Relaxed structures from a DFT study of Se on O's site in BeO (P63mc)

They can include metastable forms and reference structures, such as a clean host or a free molecule. Learned potentials proposed many of the starting structures, and made any amorphous part.

A periodic cell (Be52O51Se, charge +2), relaxed in r2SCAN with forces of up to 0.14 eV/Å left:
104
Lattice="6.7271 6.991 0 -2.6908 9.3213 0 4.0363 2.3303 8.741" pbc="T T T"
Be 5.376 6.177 0.004
Be 4 8.566 0.001
Be 0.053 10.888 -0.001
O 1.409 3.976 1.647
O 0.024 6.202 1.647
O -1.28 8.452 1.647
O 1.333 8.545 1.646
Se 6.737 8.542 1.634
O 3.94 8.55 1.648
O 5.352 10.982 1.64
O 4.026 13.23 1.645
O 4.037 3.861 1.655
O 5.32 6.134 1.655
O 2.706 6.237 1.657
O 0.117 10.86 1.653
O 2.731 10.89 1.651
Be 2.717 3.101 2.184
Be 4.001 5.374 2.184
Be 1.389 5.497 2.187
Be 5.037 7.576 2.247
Be 0.043 7.708 2.19
Be 2.631 7.781 2.188
Be -0.987 9.889 2.241
Be 1.44 10.096 2.181
Be 4.046 10.119 2.187
Be 6.738 10.516 2.227
Be 2.703 12.435 2.179
Be 5.355 12.505 2.182
Be 4.033 14.751 2.185
O 1.354 5.445 3.837
O 0.01 7.765 3.839
O 2.691 7.769 3.838
O 5.368 7.758 3.827
O 8.102 7.755 3.824
O 1.365 10.097 3.834
O 4.05 10.101 3.833
O 6.738 10.113 3.809
O 5.391 12.443 3.833
O 4.044 14.766 3.83
O 2.709 3.108 3.854
O 4.038 5.423 3.86
O 2.694 12.434 3.856
Be 4.052 3.882 4.345
Be 1.377 3.907 4.366
Be 2.688 6.227 4.367
Be 5.401 6.191 4.374
Be 1.348 8.546 4.378
Be 6.736 8.542 4.385
Be 4.014 8.564 4.384
Be 0.04 10.879 4.373
Be 2.703 10.869 4.359
Be 5.358 10.899 4.378
Be 4.053 13.215 4.357
Be 6.737 13.21 4.383
Be 5.389 15.497 4.39
O 2.692 6.235 6.011
O 5.401 6.229 6.008
O 9.422 8.539 6.014
O 1.352 8.554 6.02
O 4.045 8.55 6.016
O 6.741 8.552 5.999
O 2.706 10.867 6.011
O 5.391 10.879 6.01
O 8.072 10.883 6.007
O 4.06 13.208 6.01
O 6.742 13.21 6.025
O 5.388 15.533 6.021
O 4.045 3.886 6.149
Be 2.611 3.061 6.476
Be 4.043 5.558 6.481
Be 5.395 7.79 6.547
Be 6.721 10.104 6.549
Be 2.794 12.378 6.471
Be 2.689 7.793 6.556
Be 8.072 7.752 6.554
Be 1.357 10.089 6.557
Be 4.058 10.092 6.554
Be 5.413 12.432 6.554
Be 8.076 12.446 6.558
Be 4.054 14.76 6.556
Be 6.741 14.763 6.56
Be 4.052 3.901 7.901
O 6.734 5.436 8.204
O 4.047 5.468 8.178
O 2.7 7.788 8.198
O 5.398 7.781 8.188
O 8.076 7.766 8.194
O 4.051 10.101 8.193
O 6.733 10.097 8.188
O 9.423 10.104 8.207
O 2.71 12.428 8.199
O 5.401 12.43 8.198
O 8.09 12.433 8.206
O 6.735 14.763 8.206
O 8.076 17.104 8.206
Be 5.425 6.251 8.731
Be 4.051 8.55 8.731
Be 6.74 8.553 8.736
Be 2.709 10.836 8.739
Be 5.389 10.878 8.731
Be 6.742 13.216 8.74
Be 9.401 13.248 8.732
Be 5.393 15.532 8.739
Be 8.073 15.543 8.735

A periodic cell (Be112O111Se, charge +4), relaxed in r2SCAN:
224
Lattice="-1.3454 11.6517 -4.3705 -9.4179 6.991 4.3705 9.4179 -2.3303 8.741" pbc="T T T"
O -1.343 8.551 -2.714
O 0.068 10.795 -2.663
O -2.661 10.916 -2.734
O -4.061 13.211 -2.727
Be -1.327 10.067 -2.139
Be -3.085 12.234 -2.034
O -0.05 3.183 -0.712
O -1.358 5.458 -0.541
O -2.69 7.778 -0.538
O 0.007 7.755 -0.525
O -4.022 10.109 -0.549
O -1.334 10.094 -0.514
O 1.366 10.072 -0.512
O -5.373 12.437 -0.544
O -2.681 12.432 -0.55
O -6.729 14.766 -0.536
Be -1.389 3.924 -0.053
Be -2.71 6.233 -0.013
Be -0.006 6.211 -0.022
Be -4.022 8.546 0
Be -1.343 8.53 0.006
Be 1.357 8.52 0.013
Be -2.674 10.841 0.036
Be -5.367 10.89 -0.003
Be 2.711 10.85 0.027
Be -6.731 13.215 -0.004
Be -4.06 13.229 0.034
Be -1.32 13.175 0.023
Be -8.069 15.517 0.001
Be -5.397 15.539 0.005
Be 0.021 10.817 0.069
Be -9.417 17.739 0.09
Se 0.343 1.642 1.343
O 1.176 3.32 1.53
O -1.383 3.953 1.646
O -2.72 6.247 1.645
O -6.715 8.553 1.623
O -4.044 8.554 1.649
O -8.048 10.896 1.613
O -5.375 10.874 1.643
O -1.339 13.199 1.639
O -4.043 3.891 1.652
O -5.394 6.22 1.652
O 0 6.196 1.665
O 2.69 6.214 1.657
O -1.351 8.545 1.656
O 1.347 8.529 1.668
O 4.043 8.545 1.653
O -2.688 10.873 1.656
O 0.002 10.859 1.682
O 2.684 10.868 1.665
O -9.416 13.203 1.651
O -6.717 13.197 1.651
O -4.03 13.197 1.653
O -8.053 15.499 1.653
O -5.371 15.516 1.651
Be -6.704 10.103 2.149
Be -2.732 3.124 2.199
Be -4.056 5.443 2.185
Be 4.041 5.42 2.2
Be -1.428 5.536 2.19
Be -5.37 7.759 2.178
Be -2.708 7.791 2.188
Be -0.026 7.83 2.202
Be 2.722 7.818 2.193
Be -4.035 10.1 2.191
Be -1.349 10.1 2.209
Be 1.347 10.098 2.21
Be 4.012 10.101 2.185
Be -5.376 12.422 2.186
Be -2.688 12.421 2.197
Be 0.008 12.419 2.207
Be -8.061 12.455 2.158
Be -9.413 14.75 2.188
Be -6.708 14.736 2.189
Be -4.044 14.741 2.199
Be -7.992 16.991 2.221
Be 2.818 2.983 2.258
Be 1.364 5.853 2.321
Be 1.76 0.532 2.409
Be -0.106 3.704 2.437
O -2.692 3.11 3.84
O -0.008 3.125 3.847
O 2.692 3.088 3.848
O 5.382 3.104 3.833
O -4.04 5.438 3.836
O -1.345 5.431 3.836
O 1.337 5.42 3.817
O 4.033 5.43 3.844
O -6.744 5.469 3.849
O -5.388 7.76 3.831
O -2.687 7.764 3.835
O 0.003 7.755 3.842
O 2.693 7.756 3.841
O 5.384 7.765 3.834
O -6.726 10.077 3.819
O -4.043 10.094 3.842
O -1.349 10.092 3.845
O 1.343 10.091 3.847
O 4.028 10.098 3.834
O -5.386 12.416 3.84
O -2.692 12.422 3.838
O -0.001 12.427 3.844
O -6.723 14.737 3.843
O -4.039 14.741 3.835
O 1.411 0.738 3.915
O 4.071 0.753 3.862
O -8.072 12.397 3.857
O -8.247 7.961 4.224
Be -8.09 10.843 4.18
Be 6.717 8.542 4.331
Be -2.699 15.5 4.345
Be 2.749 1.536 4.447
Be 5.401 1.555 4.382
Be -1.406 3.894 4.436
Be 1.391 3.875 4.42
Be 4.062 3.884 4.386
Be -5.37 6.203 4.383
Be -2.709 6.222 4.378
Be -0.029 6.228 4.408
Be 2.731 6.221 4.401
Be 5.39 6.209 4.364
Be -4.004 8.548 4.37
Be 4.04 8.549 4.363
Be -6.582 8.588 4.426
Be -1.346 8.551 4.378
Be 1.348 8.552 4.38
Be -5.368 10.884 4.366
Be -2.689 10.873 4.375
Be -0.003 10.874 4.377
Be 2.679 10.878 4.37
Be -6.718 13.195 4.361
Be -4.035 13.191 4.373
Be -1.349 13.183 4.377
Be 1.347 13.193 4.379
Be -5.377 15.521 4.367
O 6.695 -0.768 5.987
O 5.38 1.558 6.025
O -1.347 3.877 6.037
O 1.353 3.89 6.038
O 4.038 3.882 6.022
O 6.72 3.897 6.015
O -5.344 6.176 6.035
O -2.674 6.203 6.021
O 0.011 6.205 6.045
O 2.687 6.207 6.037
O 5.383 6.215 6.014
O -3.978 8.537 6.017
O -1.324 8.544 6.021
O 1.352 8.546 6.024
O 4.045 8.55 6.018
O -5.419 10.856 6.026
O -2.697 10.877 6.02
O -0.005 10.883 6.022
O 2.672 10.884 6.019
O -4.052 13.184 6.025
O -1.351 13.209 6.028
O 1.339 13.217 6.03
O -2.704 15.497 5.991
O 2.703 1.554 6.052
O -6.534 8.468 6.074
Be 6.707 0.79 6.534
Be 8.053 3.14 6.536
Be -2.651 7.764 6.549
Be 0.01 7.787 6.544
Be 2.69 7.778 6.544
Be -1.343 10.11 6.547
Be 1.328 10.112 6.549
Be -4.051 14.723 6.549
Be 4.044 0.772 6.576
Be -0.003 3.09 6.556
Be 2.713 3.098 6.572
Be 5.385 3.109 6.557
Be -4.007 5.403 6.56
Be -1.352 5.429 6.557
Be 1.352 5.436 6.558
Be 4.049 5.422 6.552
Be 6.729 5.437 6.554
Be -5.221 7.704 6.595
Be 5.346 7.717 6.554
Be -4.007 10.089 6.559
Be 3.958 10.106 6.55
Be -2.691 12.423 6.556
Be -0.004 12.431 6.557
Be 2.676 12.439 6.555
Be -1.352 14.744 6.551
O 8.014 -1.566 8.093
O 4.037 0.775 8.216
O 6.724 0.782 8.198
O -0.003 3.089 8.192
O 2.696 3.104 8.207
O 5.378 3.112 8.207
O -4.03 5.417 8.204
O -1.348 5.431 8.215
O 4.049 5.44 8.196
O -2.685 7.766 8.191
O 0.002 7.774 8.213
O 2.707 7.781 8.188
O -1.347 10.113 8.193
O 1.347 10.11 8.197
O -2.69 12.436 8.206
O -0.002 12.44 8.213
O -1.334 14.787 8.217
O 1.336 5.444 8.313
Be -0.056 6.245 8.634
Be 6.698 -0.765 8.709
Be 5.367 1.562 8.74
Be 1.342 3.795 8.697
Be 4.041 3.881 8.742
Be -2.716 6.221 8.714
Be 2.766 6.258 8.686
Be -1.371 8.575 8.699
Be 1.368 8.572 8.701
Be -2.69 10.883 8.734
Be -0.003 10.883 8.73
Be -1.35 13.19 8.744
Be 1.378 5.42 10.284
O -1.38 8.578 10.338
O 1.337 3.875 10.376
O -0.005 6.211 10.482
Be -1.5 5.345 10.819
Be -0.017 7.93 10.769
Be 2.694 3.107 10.93
Be -0.109 6.269 12.138

A periodic cell (Be52O51Se, charge +6), relaxed in HSE06 with forces of up to 0.24 eV/Å left:
104
Lattice="6.7271 6.991 0 -2.6908 9.3213 0 4.0363 2.3303 8.741" pbc="T T T"
O 1.323 3.87 1.649
O -0.023 6.191 1.627
O 2.674 6.232 1.649
O 5.375 6.254 1.647
O -1.374 8.544 1.635
O 4.004 8.557 1.645
O -0.011 10.904 1.641
O 2.706 10.905 1.645
O 5.369 10.886 1.646
Se 1.079 0.935 1.675
O 4.017 3.893 1.666
O 1.29 8.57 1.661
O 3.996 13.226 1.659
Be 0.081 7.632 2.105
Be 1.51 10.084 2.096
Be 2.686 3.259 2.232
Be 3.985 5.431 2.172
Be 1.356 5.481 2.174
Be 2.655 7.766 2.171
Be 4.052 10.105 2.184
Be 2.669 12.44 2.182
Be 5.322 12.459 2.167
Be 3.89 14.691 2.228
Be 5.009 7.609 2.312
Be 6.691 10.517 2.319
Be 0.015 9.314 3.438
O 1.316 5.463 3.815
O 4.023 5.457 3.832
O 8.129 7.745 3.757
O -0.02 7.842 3.8
O 2.707 7.763 3.822
O 5.388 7.782 3.807
O 1.274 10.08 3.796
O 4.014 10.098 3.826
O 6.716 10.107 3.814
O 5.366 12.442 3.818
O 3.985 14.747 3.83
O 2.675 3.176 3.852
O 2.647 12.425 3.925
Be 4.001 3.955 4.342
Be 1.313 3.942 4.407
Be 2.675 6.212 4.375
Be 5.347 6.223 4.398
Be 4.028 8.565 4.401
Be 6.633 8.61 4.412
Be 2.713 10.844 4.354
Be 5.335 10.891 4.39
Be 6.707 13.139 4.399
Be 4.048 13.202 4.352
Be 1.49 8.42 4.515
Be 0 11.075 4.474
Be 5.219 15.418 4.492
O 2.665 6.238 6.002
O 5.37 6.243 6.004
O 1.331 8.544 6.042
O 4.023 8.551 6.015
O 6.714 8.562 5.995
O 9.383 8.557 6.012
O 2.657 10.86 6
O 5.358 10.884 6.006
O 8.036 10.898 6.011
Be 2.694 12.415 6.04
O 4.022 13.215 6.021
O 6.705 13.223 6.001
O 5.347 15.539 6.028
O 4.024 3.892 6.172
Be 4.017 5.577 6.521
Be 4.042 10.086 6.527
Be 9.286 10.074 6.547
Be 5.388 12.423 6.528
Be 2.688 7.772 6.589
Be 5.371 7.794 6.559
Be 8.025 7.773 6.571
Be 1.302 10.089 6.551
Be 6.697 10.117 6.559
Be 8.055 12.453 6.559
Be 3.994 14.788 6.559
Be 6.703 14.753 6.579
Be 3.964 3.935 7.962
O 4.02 5.472 8.178
O 6.707 5.461 8.195
O 2.667 7.777 8.215
O 5.37 7.777 8.199
O 8.053 7.783 8.203
O 4.018 10.105 8.187
O 6.702 10.112 8.204
O 9.383 10.108 8.185
O 5.373 12.436 8.193
O 8.061 12.441 8.201
O 6.7 14.77 8.207
O 8.036 17.097 8.188
Be 2.664 10.75 8.558
O 2.614 12.473 8.576
Be 4.133 13.285 8.552
Be 5.36 6.244 8.702
Be 4.022 8.516 8.692
Be 6.706 8.56 8.717
Be 9.377 8.558 8.704
Be 5.372 10.876 8.668
Be 8.04 10.9 8.715
Be 6.748 13.229 8.701
Be 9.391 13.215 8.719
Be 8.04 15.522 8.722
Be 5.378 15.567 8.724

A periodic cell (Be52O51Se, charge +5, net moment 1 μB), relaxed in HSE06 with forces of up to 0.22 eV/Å left:
104
Lattice="6.7271 6.991 0 -2.6908 9.3213 0 4.0363 2.3303 8.741" pbc="T T T"
Se 0.93 1.133 1.613
O 0.004 6.148 1.62
O 5.388 6.234 1.649
O -1.316 8.358 1.628
O 4.016 8.549 1.647
O 2.704 10.893 1.646
O 5.385 10.867 1.64
O 1.361 3.923 1.652
O 4.028 3.887 1.669
O 2.695 6.239 1.652
O 1.297 8.559 1.652
O -0.05 10.92 1.664
O 4 13.191 1.664
Be 0.031 7.614 2.064
Be 1.507 10.069 2.105
Be 2.696 3.247 2.237
Be 4.008 5.426 2.174
Be 1.373 5.485 2.18
Be 2.653 7.768 2.178
Be 4.061 10.098 2.183
Be 2.679 12.438 2.184
Be 5.34 12.442 2.163
Be 3.999 14.708 2.203
Be 5.019 7.586 2.316
Be 6.727 10.471 2.288
Be -0.1 9.328 3.27
O 1.32 5.474 3.825
O 4.021 5.457 3.838
O 2.689 7.78 3.826
O 5.381 7.782 3.812
O -0.03 7.861 3.803
O 1.231 10.063 3.765
O 4.01 10.102 3.821
O 6.721 10.113 3.812
O 5.37 12.441 3.817
O 3.998 14.754 3.84
O 2.673 3.165 3.864
O 8.108 7.769 3.859
O 2.645 12.425 3.925
Be 3.994 3.948 4.333
Be 2.695 10.838 4.342
Be 4.055 13.215 4.343
Be 1.313 3.945 4.402
Be 2.67 6.23 4.373
Be 5.36 6.218 4.388
Be 4.021 8.567 4.399
Be 6.676 8.587 4.403
Be 5.343 10.891 4.384
Be 6.705 13.169 4.388
Be 1.425 8.465 4.474
Be -0.034 11.028 4.477
Be 5.231 15.463 4.501
O 2.664 6.243 6.002
O 5.377 6.245 6.001
O 1.325 8.553 6.033
O 4.021 8.554 6.015
O 6.715 8.566 6.005
O 9.391 8.558 6.033
O 2.654 10.856 5.981
O 5.355 10.888 6.007
O 8.035 10.9 6.012
Be 2.695 12.409 6.026
O 4.019 13.214 6.018
O 6.703 13.227 6.003
O 5.345 15.537 6.05
O 4.026 3.895 6.175
Be 4.02 5.59 6.512
Be 4.031 10.093 6.536
Be 9.285 10.069 6.543
Be 5.381 12.427 6.531
Be 2.678 7.784 6.575
Be 5.374 7.8 6.553
Be 8.031 7.774 6.581
Be 1.314 10.093 6.569
Be 6.693 10.117 6.558
Be 8.052 12.456 6.554
Be 3.998 14.782 6.565
Be 6.705 14.76 6.578
Be 3.963 3.943 7.929
O 4.024 5.485 8.163
O 6.707 5.455 8.204
O 2.669 7.776 8.208
O 5.382 7.78 8.19
O 8.059 7.783 8.214
O 4.02 10.101 8.181
O 6.705 10.117 8.204
O 9.383 10.113 8.183
O 5.364 12.438 8.2
O 8.06 12.44 8.2
O 6.703 14.765 8.209
O 8.047 17.091 8.2
O 2.583 12.493 8.587
Be 4.126 13.281 8.603
Be 5.371 6.256 8.708
Be 4.032 8.512 8.691
Be 6.715 8.565 8.723
Be 9.396 8.553 8.718
Be 2.675 10.704 8.725
Be 5.365 10.871 8.68
Be 8.043 10.897 8.719
Be 6.744 13.226 8.706
Be 9.395 13.217 8.716
Be 8.044 15.519 8.733
Be 5.382 15.563 8.729

A periodic cell (Be52O51Se, charge +4), relaxed in HSE06 with forces of up to 0.13 eV/Å left:
104
Lattice="6.7271 6.991 0 -2.6908 9.3213 0 4.0363 2.3303 8.741" pbc="T T T"
Be 0.008 6.195 0.02
Be 2.703 6.21 0.027
Be 1.338 8.533 0.005
Be 2.682 10.89 0.023
Be 1.363 13.202 0.025
Be 4.035 13.211 0.014
Be 1.431 3.892 0.075
Be 5.409 6.142 0.073
Be 3.933 8.594 0.075
Be 5.286 10.938 0.077
Se 6.562 8.647 1.11
O -1.332 8.52 1.639
O 1.318 3.859 1.738
O 4.008 3.887 1.72
O -0.002 6.202 1.676
O 2.69 6.214 1.701
O 5.355 6.251 1.737
O 1.302 8.545 1.659
O 3.907 8.56 1.708
O 0.03 10.876 1.661
O 2.688 10.893 1.673
O 5.307 10.982 1.708
O 4.004 13.259 1.667
Be 2.689 3.081 2.234
Be 3.989 5.4 2.224
Be 1.349 5.5 2.218
Be 0.005 7.732 2.205
Be 2.573 7.782 2.224
Be 1.389 10.092 2.189
Be 2.7 12.431 2.192
Be 5.323 12.535 2.22
Be 4.046 14.774 2.226
Be -1.05 9.918 2.258
Be 3.989 10.134 2.256
Be 4.9 7.598 2.423
Be 6.638 10.615 2.426
O 1.326 5.448 3.848
O 8.058 7.771 3.8
O 1.342 10.085 3.833
O 4.056 14.771 3.85
O -0.005 7.773 3.855
O 2.676 7.773 3.86
O 5.356 7.778 3.877
O 4.034 10.093 3.872
O 6.701 10.127 3.881
O 2.711 12.421 3.856
O 5.388 12.436 3.855
O 2.69 3.102 3.96
O 4.039 5.436 3.966
Be 4.091 3.848 4.241
Be 1.291 3.939 4.396
Be 5.474 6.237 4.391
Be 2.608 6.263 4.374
Be 1.33 8.544 4.409
Be 6.721 8.556 4.4
Be 0.009 10.792 4.361
Be 2.688 10.842 4.368
Be 5.329 10.898 4.45
Be 4.071 13.219 4.371
Be 6.709 13.228 4.414
Be 5.392 15.518 4.415
Be 3.999 8.571 4.452
Be 4.036 5.498 5.939
Be 2.639 3.068 5.96
O 2.678 6.219 6.027
O 5.409 6.205 6.031
O 6.735 8.537 6.038
O 9.421 8.521 6.015
O 2.711 10.817 5.995
O 8.062 10.882 6.033
O 4.103 13.216 5.997
O 4.031 3.883 6.104
O 1.351 8.542 6.05
O 4.047 8.515 6.062
O 5.386 10.869 6.062
O 6.755 13.208 6.053
O 5.391 15.545 6.05
Be 2.939 12.287 6.452
Be 2.691 7.775 6.589
Be 5.391 7.759 6.596
Be 8.071 7.761 6.592
Be 1.36 10.077 6.57
Be 4.062 10.053 6.582
Be 6.719 10.08 6.587
Be 5.438 12.426 6.58
Be 8.074 12.436 6.594
Be 4.073 14.752 6.58
Be 6.738 14.762 6.588
Be 4.156 3.819 7.664
O 2.798 12.371 8.039
O 6.739 5.432 8.243
O 2.699 7.746 8.234
O 4.054 10.062 8.217
O 6.752 10.084 8.233
O 5.411 12.419 8.225
O 6.731 14.765 8.243
O 8.077 17.099 8.227
O 5.393 7.721 8.253
O 8.103 7.79 8.256
O 8.089 12.419 8.251
O 4.065 5.243 8.536
O 9.603 10.175 8.536
Be 2.725 10.836 8.709
Be 4.086 13.193 8.715

A periodic cell (Be52O51Se, charge +3, net moment 1 μB), relaxed in HSE06 with forces of up to 0.20 eV/Å left:
104
Lattice="6.7271 6.991 0 -2.6908 9.3213 0 4.0363 2.3303 8.741" pbc="T T T"
Be -1.347 8.42 0.071
Be 0.097 10.918 0.07
Se 6.942 8.418 1.355
O 1.383 3.879 1.623
O 0.033 6.165 1.635
O 2.721 6.205 1.637
O 5.381 6.181 1.629
O 1.354 8.519 1.647
O 4.014 8.523 1.625
O 5.388 10.904 1.622
O -1.266 8.417 1.696
O 0.131 10.845 1.702
O 2.743 10.862 1.657
O 1.361 13.172 1.664
O 4.028 13.197 1.66
Be 2.732 3.078 2.209
Be 4.016 5.369 2.167
Be 1.397 5.47 2.17
Be 0.068 7.669 2.209
Be 2.65 7.757 2.174
Be 1.456 10.059 2.197
Be 4.068 10.087 2.175
Be 2.71 12.403 2.175
Be 5.368 12.466 2.167
Be 4.057 14.72 2.208
Be 4.992 7.535 2.304
Be 6.733 10.542 2.294
Be -0.959 9.846 2.389
O 1.361 5.415 3.807
O 4.052 5.426 3.828
O 0.033 7.729 3.849
O 5.399 7.75 3.794
O 2.715 7.755 3.815
O 1.379 10.059 3.835
O 4.063 10.075 3.817
O 6.742 10.081 3.787
O 5.404 12.407 3.814
O 4.061 14.745 3.833
O 2.706 3.087 3.853
O 8.143 7.71 3.905
O 2.694 12.415 3.933
Be 4.008 3.898 4.295
Be 2.685 6.218 4.344
Be 2.712 10.789 4.334
Be 4.108 13.216 4.333
Be 1.363 3.883 4.362
Be 5.424 6.188 4.365
Be 1.364 8.511 4.386
Be 4.035 8.544 4.385
Be 6.766 8.517 4.362
Be 0.054 10.839 4.398
Be 5.371 10.865 4.382
Be 6.749 13.18 4.379
Be 5.418 15.476 4.422
O 2.673 6.23 5.973
O 5.416 6.23 5.981
O 1.348 8.536 6.025
O 4.045 8.54 6.011
O 6.74 8.54 5.989
O 2.696 10.848 6.002
O 5.375 10.866 6.009
O 8.046 10.87 5.976
Be 2.728 12.395 5.959
O 4.052 13.197 6.001
O 6.726 13.186 6.019
O 5.387 15.498 6.041
O 6.736 17.824 6.01
O 4.04 3.877 6.12
Be 4.042 5.6 6.449
Be 8.066 7.727 6.543
Be 2.685 7.781 6.547
Be 5.4 7.787 6.535
Be 9.282 10.006 6.46
Be 6.706 10.089 6.539
Be 8.064 12.428 6.535
Be 1.351 10.072 6.56
Be 4.046 10.088 6.555
Be 5.393 12.41 6.557
Be 4.048 14.745 6.557
Be 6.738 14.735 6.564
Be 3.939 3.941 7.786
O 4.026 5.508 8.072
O 9.352 10.071 8.085
O 6.721 5.413 8.213
O 8.069 7.744 8.193
O 2.687 7.777 8.196
O 5.392 7.772 8.181
O 4.02 10.113 8.201
O 6.713 10.091 8.184
O 5.358 12.42 8.21
O 8.076 12.418 8.188
O 6.729 14.742 8.214
O 8.077 17.09 8.216
O 2.481 12.543 8.596
Be 5.393 6.234 8.68
Be 4.044 8.531 8.716
Be 6.732 8.541 8.712
Be 9.4 8.517 8.685
Be 5.378 10.862 8.733
Be 8.046 10.871 8.692
Be 6.742 13.195 8.731
Be 9.406 13.221 8.69
Be 5.394 15.523 8.728
Be 8.065 15.516 8.733

A periodic cell (Be52O51Se, charge +2), relaxed in HSE06 with forces of up to 0.23 eV/Å left:
104
Lattice="6.7271 6.991 0 -2.6908 9.3213 0 4.0363 2.3303 8.741" pbc="T T T"
Be 0.001 6.19 0.017
Be 2.683 6.198 0.002
Be 2.694 10.871 0.011
Be 1.351 13.189 0.011
Be 4.033 13.198 0.005
Be 1.418 3.887 0.104
Be 5.313 10.887 0.105
Se 6.726 8.737 1.47
O -1.311 8.518 1.638
O 1.32 8.549 1.649
O 3.92 8.565 1.638
O 0.117 10.881 1.645
O 4.037 3.883 1.677
O 1.409 3.999 1.729
O 0.006 6.222 1.669
O 2.703 6.243 1.668
O 5.325 6.19 1.653
O 2.719 10.895 1.661
O 5.332 11.004 1.723
O 4.018 13.252 1.655
Be 2.715 3.114 2.218
Be 4.007 5.407 2.186
Be 1.377 5.522 2.216
Be 0.015 7.744 2.195
Be 5.061 7.655 2.212
Be 2.625 7.79 2.187
Be -1.03 9.969 2.217
Be 1.419 10.099 2.185
Be 4.026 10.127 2.221
Be 2.703 12.439 2.185
Be 5.345 12.527 2.219
Be 4.029 14.785 2.177
Be 6.724 10.518 2.401
O 0 7.78 3.847
O 2.686 7.78 3.841
O 5.369 7.78 3.799
O 8.076 7.775 3.799
O 1.352 10.094 3.833
O 4.041 14.778 3.823
O 2.695 3.109 3.874
O 4.035 5.428 3.918
O 1.343 5.469 3.86
O 4.042 10.102 3.853
O 6.723 10.18 3.936
O 2.696 12.431 3.857
O 5.381 12.462 3.86
Be 4.046 3.839 4.306
Be 5.432 6.238 4.337
Be 1.354 3.928 4.416
Be 2.648 6.256 4.355
Be 1.341 8.55 4.387
Be 4.021 8.564 4.39
Be 6.726 8.577 4.371
Be 0.012 10.861 4.366
Be 2.692 10.855 4.363
Be 5.348 10.915 4.428
Be 4.05 13.228 4.366
Be 6.722 13.229 4.401
Be 5.385 15.529 4.38
O 2.691 6.212 6.026
O 5.396 6.21 6.006
O 1.351 8.531 6.035
O 4.04 8.523 6.028
O 6.717 8.532 6.011
O 9.402 8.503 5.992
O 2.694 10.837 5.995
O 8.05 10.886 6.031
O 4.066 13.214 6.003
O 6.741 13.207 6.043
O 5.376 15.524 6.024
Be 4.041 5.461 6.054
O 5.36 10.879 6.05
O 4.039 3.875 6.155
Be 9.285 10.009 6.488
Be 2.831 12.342 6.48
Be 8.053 7.738 6.557
Be 2.694 7.767 6.578
Be 5.377 7.762 6.57
Be 1.343 10.074 6.552
Be 4.038 10.069 6.566
Be 6.694 10.089 6.556
Be 5.408 12.428 6.569
Be 8.068 12.43 6.582
Be 4.05 14.748 6.568
Be 6.731 14.755 6.572
Be 4.04 3.745 7.875
O 9.355 10.023 8.101
O 2.76 12.355 8.096
O 6.716 5.417 8.226
O 2.704 7.72 8.226
O 5.365 7.709 8.22
O 8.053 7.738 8.208
O 4.038 10.057 8.206
O 6.706 10.07 8.197
O 5.403 12.415 8.208
O 8.09 12.414 8.229
O 6.727 14.751 8.222
O 8.069 17.076 8.204
O 4.039 5.166 8.648
Be 9.397 8.504 8.72
Be 2.704 10.833 8.719
Be 5.372 10.856 8.736
Be 8.032 10.856 8.719
Be 4.074 13.184 8.723

A periodic cell (Be52O51Se, charge +1, net moment 1 μB), relaxed in HSE06:
104
Lattice="6.7271 6.991 0 -2.6908 9.3213 0 4.0363 2.3303 8.741" pbc="T T T"
Be 0.03 10.869 -0.001
Be 2.7 10.877 0.007
Be 1.342 13.194 0.006
Be 4.029 13.211 0.007
Se 6.729 8.544 1.626
O 4.023 3.853 1.66
O 1.393 3.971 1.658
O 5.305 6.132 1.658
O 0.013 6.202 1.653
O 2.696 6.23 1.657
O -1.291 8.457 1.654
O 1.329 8.538 1.653
O 3.935 8.541 1.653
O 0.103 10.851 1.659
O 2.722 10.881 1.658
O 5.349 10.978 1.654
O 4.014 13.229 1.658
Be 2.698 3.092 2.2
Be 3.993 5.374 2.195
Be 1.377 5.487 2.192
Be 0.027 7.713 2.195
Be 2.632 7.773 2.193
Be 1.419 10.09 2.19
Be 4.045 10.11 2.195
Be 2.69 12.428 2.192
Be 5.35 12.495 2.19
Be 4.022 14.759 2.194
Be 5.063 7.59 2.275
Be -1.034 9.908 2.275
Be 6.728 10.462 2.274
O 1.347 5.447 3.843
O 0.005 7.759 3.849
O 2.681 7.768 3.844
O 1.361 10.089 3.841
O 4.046 10.097 3.84
O 5.379 12.443 3.842
O 4.034 14.765 3.84
O 2.692 3.1 3.862
O 4.024 5.417 3.862
O 5.336 7.743 3.872
O 8.113 7.739 3.871
O 6.727 10.146 3.871
O 2.686 12.429 3.857
Be 1.356 3.905 4.389
Be 4.035 3.875 4.377
Be 2.68 6.223 4.374
Be 5.382 6.193 4.388
Be 1.342 8.54 4.386
Be 6.726 8.544 4.374
Be 4.012 8.554 4.398
Be 0.026 10.865 4.388
Be 2.698 10.864 4.366
Be 5.363 10.896 4.397
Be 4.042 13.213 4.367
Be 6.729 13.207 4.386
Be 5.386 15.506 4.401
O 2.68 6.231 6.014
O 5.395 6.219 6.018
O 1.339 8.547 6.032
O 4.032 8.546 6.032
O 6.728 8.546 6.008
O 9.416 8.528 6.019
O 2.695 10.857 6.009
O 5.374 10.879 6.031
O 8.062 10.883 6.019
O 4.053 13.208 6.01
O 6.732 13.205 6.032
O 5.379 15.523 6.037
O 4.036 3.882 6.112
Be 2.62 3.065 6.503
Be 4.033 5.521 6.498
Be 2.766 12.383 6.494
Be 2.682 7.783 6.564
Be 5.384 7.778 6.554
Be 8.063 7.751 6.556
Be 1.346 10.091 6.562
Be 4.041 10.09 6.562
Be 6.714 10.099 6.553
Be 5.397 12.428 6.563
Be 8.07 12.437 6.564
Be 4.041 14.752 6.566
Be 6.729 14.756 6.57
Be 4.04 3.882 8.053
O 4.037 5.48 8.145
O 9.382 10.075 8.149
O 2.731 12.403 8.142
O 6.721 5.426 8.217
O 2.685 7.781 8.207
O 5.384 7.772 8.198
O 8.06 7.755 8.202
O 4.04 10.092 8.203
O 6.72 10.094 8.197
O 5.397 12.425 8.208
O 8.083 12.427 8.215
O 6.727 14.758 8.217
O 8.068 17.097 8.215
Be 5.398 6.234 8.738
Be 4.039 8.544 8.738
Be 6.724 8.546 8.738
Be 9.398 8.518 8.739
Be 2.701 10.849 8.738
Be 5.38 10.87 8.738
Be 8.045 10.877 8.737
Be 9.406 13.232 8.739
